Calculated properties

Fe7Bi5O18 [C2] was studied in r2SCAN, where its V/N equals 14.4 Å³/atom. Within r2SCAN, Tl4Pd11NiH3 [I-4m2] (spin-unpolarized) is found to have a V/N of 14.1 Å³/atom. YMn2CmO3Te2 [C222] was studied in r2SCANh, where its V/N equals 18.9 Å³/atom. Within r2SCAN+rVV10, AlBSF4 [P-1] is found to have a V/N of 13.7 Å³/atom. La2Ca2O5 [P-1] was studied in r2SCAN, where its V/N equals 15.6 Å³/atom. Within r2SCAN+rVV10, MgCN2 [Cmcm] is found to have a V/N of 13.3 Å³/atom. Within r2SCAN+rVV10, NiCuYS4 [P2_1/m] is found to have a V/N of 17.0 Å³/atom. OsTm4NdTe4 [Cm] was studied in r2SCAN+rVV10, where its V/N equals 28.6 Å³/atom. Y2Sr2O5 [P2_1/m] was studied in r2SCAN, where its V/N equals 15.4 Å³/atom. Within r2SCAN, InZn3Cu3 [P2_1/m] is found to have a V/N of 14.2 Å³/atom. Within r2SCAN, Ni3Mn [I4/mmm] is found to have a V/N of 11.2 Å³/atom. When Ni3Mn (Pm-3m) is measured, the volume is 11.60 Å³/atom (diffraction). Within r2SCAN, Tc9Ge [Amm2] is found to have a V/N of 14.2 Å³/atom. Within r2SCAN, Zr2Cu2O5 [P-1] is found to have a V/N of 11.4 Å³/atom. Rh2ZnSiS6 [P2_1/c] was studied in r2SCAN+rVV10, where its V/N equals 18.1 Å³/atom. Ga2TiO4Se [Pnma] was studied in r2SCAN+U+rVV10, where its V/N equals 13.3 Å³/atom. Y2ZrGeTe6 [P-1] was studied in r2SCAN+rVV10, where its V/N equals 33.0 Å³/atom. Within SCAN, HgCuF7 [P2_1] is found to have a V/N of 13.9 Å³/atom. Within r2SCAN, LiSc2CuGaH [P4/nmm] is found to have a V/N of 14.9 Å³/atom. Fe8O15H6 [C2/m] was studied in r2SCAN+U+rVV10, where its V/N equals 9.2 Å³/atom. Within r2SCANh, ordered Mg0.5Zn0.5Be2N2 [P2/m] is found to have a V/N of 7.6 Å³/atom. Within r2SCAN+U+rVV10, FeSeF7 [C2] is found to have a V/N of 14.1 Å³/atom. AsF3 [Pnma] was studied in r2SCAN+rVV10, where its V/N equals 15.3 Å³/atom. GaSi2 [P-3m1] was studied in r2SCAN, where its V/N equals 20.7 Å³/atom. TcRuBiO6 [P312] was studied in r2SCAN, where its V/N equals 12.8 Å³/atom.